Computed values

HSEsol run on chalcopyrite FeAgSe2 (remark: in its own antiferromagnetic order) finished: magnetic moment per atom = 0.00 Bohr magnetons per atom
PBE run on rhombohedral B4C [No. 166] finished: longitudinal wave velocity vl = 13.7 km s⁻¹, transverse sound speed cT = 8.44 km s⁻¹, TD = 1416 K [measured: longitudinal speed of sound 14140 m/s (ceramic, ultrasonic), transverse speed of sound 8.87 km/s (ceramic, ultrasonic), Debye temperature 1300 K (rhombohedral)]
r2SCAN run on yttrium aluminum garnet (Al5Y3O12) finished: longitudinal wave velocity vl = 8.62 km s⁻¹, transverse sound speed cT = 4.99 km s⁻¹, TD = 745 K [measured: longitudinal speed of sound 8.6 km/s (garnet, single crystal), transverse speed of sound 4.94 km/s (garnet, 298 K, zero-pressure intercept of fit to high-pressure data, sideband fluorescence), Debye temperature 750 K (single crystal)]
DD-r2SCANH with spin-orbit coupling run on CuBaSF [No. 129], single point on the r2SCAN geometry finished: computed minimum direct energy gap = 3.30 eV [measured: band gap 3.2 eV (298 K, bulk sample, undoped)]
PBE+D3 run on Nb2CAs MAX phase finished: cell length a = 3.295 Å, lattice parameter c = 11.911 Å [measured: a = 3.324 Å (powder, X-ray diffraction)]
optB88-vdW run on Mg7Si4O14(OH)2 [C2] finished: volume = 9.5 Å³ per atom [measured: Mg7Si4O14(OH)2 (Pmma): volume 9.28 Å³/atom (diffraction)]
G0W0 from PBE run on SrSeO4 [P21/c], on the r2SCAN structure finished: computed minimum direct energy gap = 7.01 eV
HSE06+D3 run on beta-CdTeO3 [No. 62] finished: volume = 14.5 Å³ per atom [measured: volume 14.95 Å³/atom (293 K, diffraction)]
r2SCANh run on Pb2NbO2(SeO3)2Cl [P21], on the r2SCAN structure finished: computed bandgap energy = 3.48 eV [measured: Pb2NbO2(SeO3)2Cl (monoclinic): band gap 3.67 eV]
SCAN run on ZrSnS3 [Pnma] finished: volume = 24.6 Å³ per atom [measured: volume 23.63 Å³/atom (295 K, diffraction)]
B3LYP run on B2 PtSc finished: formation energy = -1.46 eV atom⁻¹ [measured: formation enthalpy -209.6 kJ/mol]
PBE+D3 run on spinel Cr2ZnS4 [No. 227] (remark: D3 may have made this false) finished: volume = 17.7 Å³ per atom [measured: volume 17.78 Å³/atom (diffraction)]
RPBE run on CdSiP2 chalcopyrite finished: bulk modulus B = 69 GPa [measured: bulk modulus 97 GPa (chalcopyrite)]
MS2 run on InCsCl3 [No. 87] finished: cell length a = 17.088 Å, lattice parameter c = 11.082 Å
r2SCAN0 run on Bi2Ba3TeO9 [No. 165] finished: formation energy = -2.06 eV atom⁻¹
rVV10 run on Be [P63/mmc] (remark: the same as without the splitting, since it has no polar mode) finished: top Γ-point phonon frequency ν_max with the long-range dipole-dipole (LO-TO) correction = 715 1/cm